Formula & Symmetry & Case & Theory & Remark & Highest phonon wavenumber at q = 0 (without LO–TO splitting) [cm-1] & experiment \\
\hline
MnPd5 & Cmmm & - & SevenNet-l3i5 (machine-learned potential) & without LO-TO splitting & 204 & - \\
CsRbNaAlH6 & F-43m & - & r²SCAN & without LO-TO splitting & 1467 & - \\
BHfSTi & P63mc & - & MACE-MPA-0 (machine-learned potential) & without LO-TO splitting & 434 & - \\
BHg2LiSe4 & I-4 & +3% equibiaxial strain in (001) & HSE06 & without LO-TO splitting & 562 & - \\
Cd3HgSTe3 & P3m1 & - & r²SCAN & without LO-TO splitting & 264 & - \\
ordered AgGa0.5Al0.5O2 & P-6m2 & - & r²SCAN & without LO-TO splitting & 789 & - \\
As2In3NaTe2 & P-4m2 & - & PET-OMat-S (machine-learned potential) & without LO-TO splitting & 208 & - \\
GaGeLaZn2 & Imm2 & - & GGA-PBEsol & without LO-TO splitting & 239 & - \\
LiTe2V & P63/mmc & ε_biax = +2% in the (0001) plane, all other strains zero & HSE06 & without LO-TO splitting & 326 & - \\
CNNaO & R3m & at 10 gigapascals & GGA-PBEsol & without LO-TO splitting & 2367 & - \\
CrTa4W & P4/mmm & - & HSEsol & without LO-TO splitting & 255 & - \\
C2SiTi & P-4m2 & +1.6% [100] uniaxial strain & GGA-PBEsol & without LO-TO splitting & 750 & - \\
Ru2YZn3 & Cmmm & - & HSE06 & without LO-TO splitting & 271 & - \\
Br2FrK & R-3m & - & HSE06 & without LO-TO splitting & 107 & - \\
Cd3Se2Te & P3m1 & -1.5% equibiaxial strain in (0001) & SevenNet-0 (machine-learned potential) & without LO-TO splitting & 177 & - \\
AlAsBi3Ga3 & Pm & at the lattice parameters of Ga3AlSb3As & r²SCAN & without LO-TO splitting & 353 & - \\
ordered AlSi0.25Ge0.75P & Cm & ε_biax = +2% in the (001) plane, all other strains zero & r²SCAN & without LO-TO splitting & 419 & - \\
Cl2LiTl & Cmcm & +3% equibiaxial strain in (010) & r²SCAN & without LO-TO splitting & 352 & - \\
ordered Mg0.25Cd0.25Zn0.5S & Cm & +2.4% equibiaxial strain in (001) & r²SCAN & without LO-TO splitting & 341 & - \\
InGaO3 & R3c & -0.75% biaxial strain in the (0001) plane & r²SCAN & without LO-TO splitting & 667 & - \\
Nb3B4 & Immm & - & PET-OMAD-S (machine-learned potential) & without LO-TO splitting & 724 & - \\
Ag2MnPbTe4 & I-42m & - & PET-OMat-S (machine-learned potential) & without LO-TO splitting & 215 & - \\
BiSI & P21/m & - & HSE06+D3 & without LO-TO splitting & 266 & BiSI (orthorhombic paraelectric, Pnma): highest zone-centre phonon 285 cm⁻¹ (film, Raman) \\
HfS10W4 & C2/m & - & rVV10 & without LO-TO splitting & 411 & - \\